Crystal  Symmetry  System  Functional  Remark  Result  measured
MoAl  Cmcm  -  HSE06  -  mean density of states in a window of roughly ±0.2 eV centred on EF 0.570 states/eV per atom; Fermi-surface average of vF 4.191 10⁵ m/s  -
HfV2N  P4/nmm, no. 129  with the lattice vectors of HfTa2N  GGA-PBEsol  -  mean density of states in a window of roughly ±0.2 eV centred on EF 0.936 states/eV per atom; spin polarization ratio near the Fermi energy 5.26 %; highest spin magnetic moment among all atomic sites 0.501 Bohr magnetons  -
HPbSeCl  C2/m, no. 12  (001) in-plane biaxial strain of +3%  rVV10  without LO-TO splitting  maximum zone-center phonon frequency (no LO-TO splitting) 2256 cm^-1  -
Ga3AlSb3As  Cm  -  TASK  -  calculated minimum direct band gap 0.523 eV  -
L12 VPt3  -  uniaxial strain ∥ [001]: -1.5%  MEAM (force field)  -  volume per atom 14.4 Å3/atom  unstrained VPt3 (Pm-3m): volume = 14.49 Å³/atom (diffraction)
CsNaMg2P2  P4mm  -  r²SCAN  -  ΔHf -0.74 eV atom⁻¹  -
Sc4LiMg  P-1, no. 2  -  GGA-PBEsol  -  bulk modulus K 47 GPa  -
Na3As-type lithium phosphide  -  -  HSE06@PBE  -  calculated band gap Eg 1.33 eV  -
BaMg3O4  Pm-3m  -  LDA  doubtful: the gap is so narrow that the bands may be crossed or inverted  calculated band gap Eg 0.04 eV  -
CdRhNiTl  F-43m, no. 216  -  rMS-RPBEl  -  volume per atom 16.3 Å3/atom  -
Y2ZrN3  P-3m1, no. 164  pressurized to 12 GPa  PET-OMAD-S (machine-learned potential)  -  volume per atom 12.5 Å3/atom  -
SnSTe  P-3m1, no. 164  -  optB88-vdW  -  volume per atom 28.4 Å3/atom  -